* SnCSi2O8 (Pmmm): MACE-MPA-0 (machine-learned potential) cell volume per atom 9 Å3/atom
* MnGeVO4 (I212121): PBE+U cell volume per atom 12 Å3/atom
* CoAuGa3 (P3m1): LDA cell volume per atom 15 Å3/atom
* InGaSb2 (P3m1): revTPSS cell volume per atom 32 Å3/atom
* SiGe (Cm): PBE cell volume per atom 22 Å3/atom
* Hf2ZrTiO8 (P-42m), -1.5% biaxial strain in the (001) plane: LDA cell volume per atom 10 Å3/atom
* HfZr2VN4 (P4mm): PBE cell volume per atom 11 Å3/atom
* InN (F-43m): PBEsol cell volume per atom 16 Å3/atom [observed: InN (P63mc): volume 15.39 Å³/atom (diffraction)]
* ZrSiO4 (P-4m2): PBEsol cell volume per atom 10 Å3/atom [observed: ZrSiO4 (I41/amd): volume 10.99 Å³/atom (diffraction)]
* Ag3As (Pmm2): rev-vdW-DF2 cell volume per atom 18 Å3/atom
* Ni2GeSi (Pmc21): PET-OMat-S (machine-learned potential) cell volume per atom 13 Å3/atom
* Sn (Fm-3m): PBEsol cell volume per atom 27 Å3/atom [observed: Sn (I41/amd): volume 27.06 Å³/atom (298 K, diffraction)]